First-principles data

| formula | symmetry | system | functional | result | expt. |
|---|---|---|---|---|---|
| GaBP$_{2}$ | P$\bar{4}$m2, tetragonal | pressure: 5 GPa | GGA-PBEsol | volumetric change -3.819 % | - |
| SrBrI | P3m1, trigonal | - | LAK | calculated band gap 4.54 eV | SrBrI (Pnma): optical gap 5.7 eV (78 K) |